Calculations on rhombohedral Ag$_6$ScF$_{12}$ in R-3 with r²SCAN+rVV10 (remark: the magnetic order is undecided) yield a net spin moment of 0.16 Bohr magnetons per atom.
Calculations on a (001)-oriented tetragonal Ni$_4$AuAl$_3$ surface in P4/mmm with RPA, on RPBE's structures yield a CO adsorption energy (RPA) of -1.23 eV.
With hybrid DFT (HSE06), we obtain for stillwellite-type CaBPO$_5$ a calculated band-gap energy of 7.38 eV.
Calculations on cubic GdHO in F-43m with an estimate of Ce³⁺'s light (PBEsol ΔSCF and a learned potential's force constants, scaled to measurement) yield an estimated E$_{em}$ (Ce³⁺, 5d→4f) of 2.32 eV.
With DFT (r2SCAN), we obtain for interstitial C in TaRu3 in P-6m2 a binding energy (BE) of one additional C atom of 0.11 eV, a lattice volume expansion due to a single carbon interstitial of 6.7 Å³ and a Δμ$_{tot}$ of the cell upon incorporation of a single C atom of 0.00 μ_B.
Calculations on PaFeAl in C2/m with the RPA on formation and cohesion (on r²SCAN's orbitals) yield a formation energy in the random phase approximation of -0.30 eV/atom.
Calculations on a (0001)-oriented beta-PrZnPO surface in R-3m with the study of adsorption in HSE06+D4 (starting from r²SCAN's structures) yield a HSE06+D4 adsorption energy of hydrogen of 1.68 eV.
Calculations on Ca4N2S in Pnma with DFT (r2SCAN) yield a D$_{calc}$ of 2.82 g/cm3, a decomposition energy (negative if stable) of -37 meV atom⁻¹ and a cohesive energy of the solid of 4.40 eV/atom.